{"formula": "rutile (TiO2)", "case": "+1% biaxial strain in the (001) plane", "experimental value": "unstrained TiO2 (rutile, P42/mnm): highest zone-centre phonon = 24.78 THz, or 826.6 cm⁻¹ (B2g mode, Raman scattering)", "xc": "Buckingham (force field)", "remark": "without LO-TO splitting", "maximum zone-center phonon frequency (no LO-TO splitting) [cm-1]": 841}
{"formula": "LiC", "sg": "Immm", "case": "+3% biaxial strain in the (001) plane", "experimental value": "unstrained LiC (Immm): volume = 11.99 Å³/atom (diffraction)", "xc": "DFT-PBEsol", "volume per atom [A^3/atom]": 12}
{"formula": "ZnCd2MgTe4", "sg": "Cm", "xc": "DFT-r2SCAN", "directionally averaged hole effective mass (harmonic mean) [m0]": 0.281}
{"formula": "HgMgO2", "sg": "P3m1", "xc": "r2SCAN+D4", "remark": "doubtful: the result may have an error that comes from the set-up or the analysis", "shear modulus (VRH average) [GPa]": 12.96, "polycrystalline Young's modulus (Hill) [GPa]": 38.02, "single-crystal elastic constant C11 [GPa]": 242.1, "single-crystal elastic constant C12 [GPa]": 198.2, "single-crystal elastic constant C13 [GPa]": 148.9, "single-crystal elastic constant C33 [GPa]": 254.0}
{"formula": "MoSi2-type Au2Al", "sg": "I4/mmm", "case": "-1% uniaxial strain along [001]", "xc": "PET-OMat-S (machine-learned potential)", "volume per atom [A^3/atom]": 17}
{"formula": "TiN", "case": "-3% uniaxial strain along [001]", "xc": "DFT-r2SCAN", "DOS within ~0.2 eV of EF [states/eV per atom]": 0.401, "average vF [10⁵ m/s]": 7.384, "E_strained − E_unstrained [meV/atom]": 16.70, "uniaxial stress σ (positive in tension) [GPa]": -20.00}
{"formula": "WTaSe2S2", "case": "2D sheet", "xc": "DFT (LDA)", "remark": "doubtful", "vacuum work function [eV]": 5.8}
{"formula": "Ga6VNb", "sg": "C2/m", "case": "+4.5% shear strain between [100] and [010]", "xc": "DFT-PBE", "DOS within ~0.2 eV of EF [states/eV per atom]": 0.198}
{"formula": "WGe3O8", "sg": "C2", "xc": "DFT (LDA)", "remark": "without LO-TO splitting", "maximum zone-center phonon frequency (no LO-TO splitting) [cm-1]": 958}
{"formula": "Cd4SSeTe2", "sg": "Pm", "case": "+3% biaxial strain in the (001) plane", "xc": "DFT-PBEsol", "volume per atom [A^3/atom]": 31}
{"formula": "cubic PbCsF3", "case": "-0.75% biaxial strain in the (001) plane", "xc": "PBE+D3", "remark": "doubtful; without LO-TO splitting", "maximum zone-center phonon frequency (no LO-TO splitting) [cm-1]": 197}
{"formula": "ZrTi2PbO6", "sg": "P4/mmm", "xc": "DFT-PBE", "DOS within ~0.2 eV of EF [states/eV per atom]": 0.513, "DOS spin polarization near EF [%]": 34.80, "maximum site-projected spin moment [Bohr magnetons]": 0.668}
{"formula": "Ga3ScO6", "sg": "Cm", "xc": "DFT-HSE06", "theoretical lowest direct band-gap energy E_dir [eV]": 4.626}
{"formula": "Co4GeSi", "sg": "P-6m2", "case": "on the lattice of Pd4GeSi", "xc": "DFT (LDA)", "net spin moment [μB/atom]": 0.5}
{"formula": "Ca2Si2AsP2Cl3", "sg": "Cm", "xc": "DFT-PBEsol", "crystallographic density Dx [g/cm^3]": 2.632, "average nearest-neighbor distance [angstrom]": 2.397, "lattice parameter a [angstrom]": 18.38, "b lattice parameter [angstrom]": 3.980, "length of lattice vector c [angstrom]": 6.639, "β (conventional cell) [deg]": 99.50}
{"formula": "AlGa3B4N4P4", "sg": "P-6m2", "case": "+3% biaxial strain in the (0001) plane, other dimensions held", "xc": "optB88-vdW", "electron effective mass [m0]": 0.12}
{"formula": "SnZrPb2O6", "sg": "Cm", "xc": "SevenNet-l3i5 (machine-learned potential)", "volume per atom [A^3/atom]": 15}
{"formula": "Ge2Sb2Te5", "sg": "Cm", "case": "+2% biaxial strain in the (001) plane", "experimental value": "unstrained Ge2Sb2Te5 (amorphous): optical gap = 0.7 eV (Tauc gap, r = 2, approximate, Tauc plot)", "xc": "rev-vdW-DF2", "theoretical E_gap [eV]": 0.0}
{"formula": "CrWB8", "sg": "C2/m", "case": "-4.5% biaxial strain in the (100) plane, other dimensions held", "xc": "DFT-PBE", "theoretical E_gap [eV]": 0.0}
{"formula": "TaAg2SbO6", "sg": "R-3", "case": "+5.4% shear strain between [1-100] and [0001]", "xc": "DFT-PBE", "average nearest-neighbor distance [angstrom]": 2.083, "min. Sb–1NN distance [angstrom]": 1.993, "maximum first-shell Sb–neighbour separation r_max [angstrom]": 2.050}
{"formula": "AuPd", "sg": "R-3m", "case": "+2.4% uniaxial strain along [1-100], other dimensions held", "xc": "DFT-PBEsol", "average vF [10⁵ m/s]": 4.895, "E_strained − E_unstrained [meV/atom]": 6.610, "uniaxial stress σ (positive in tension) [GPa]": 5.465}
{"formula": "NbYO4", "sg": "Cmmm", "case": "at 12 GPa", "xc": "LAK", "electron effective mass [m0]": 0.87}
{"formula": "Ta2CN", "sg": "Cm", "xc": "DFT-r2SCAN", "volume per atom [A^3/atom]": 11}
{"formula": "Co6TaTi", "sg": "P4/mmm", "case": "+4.5% biaxial strain in the (100) plane", "xc": "DFT (LDA)", "net spin moment [μB/atom]": 0.5}
{"formula": "InVO3", "sg": "R3c", "case": "-3.6% uniaxial strain along [0001], other dimensions held", "xc": "DFT-PBEsol", "theoretical E_gap [eV]": 0.0}
{"formula": "AuCu3-type Pd3Sc", "xc": "DFT (LDA)", "theoretical E_gap [eV]": 0.0}
{"formula": "O3-type CrNaS2", "sg": "R-3m", "case": "-1% biaxial strain in the (0001) plane", "xc": "MACE-MPA-0 (machine-learned potential)", "softest optical mode frequency at q = 0 (negative if unstable) [cm-1]": 137.9}
{"formula": "α-SnSe", "sg": "Pnma", "case": "+3.6% shear strain between [001] and [100]", "xc": "DFT (LDA)", "E_strained − E_unstrained [meV/atom]": 1.911, "tangential stress [GPa]": 0.659}
{"formula": "AlGaIn2O6", "sg": "Cm", "case": "-2.4% biaxial strain in the (100) plane", "xc": "DFT (LDA)", "remark": "doubtful", "directionally averaged hole effective mass (harmonic mean) [m0]": 1.654}
{"formula": "Ni2FeMn", "sg": "Imm2", "case": "-1% biaxial strain in the (100) plane", "xc": "PET-OMat-S (machine-learned potential)", "volume per atom [A^3/atom]": 11}
{"formula": "AlGaB2P4", "sg": "Imm2", "xc": "rev-vdW-DF2", "crystallographic density Dx [g/cm^3]": 2.501, "average nearest-neighbor distance [angstrom]": 2.097, "lattice parameter a [angstrom]": 3.634, "b lattice parameter [angstrom]": 14.05, "length of lattice vector c [angstrom]": 6.297, "avg. NN distance at the P site (3 neighbors) [angstrom]": 2.099}
{"formula": "FeIr2Ni", "sg": "P-6m2", "xc": "DFT-PBEsol", "volume per atom [A^3/atom]": 12}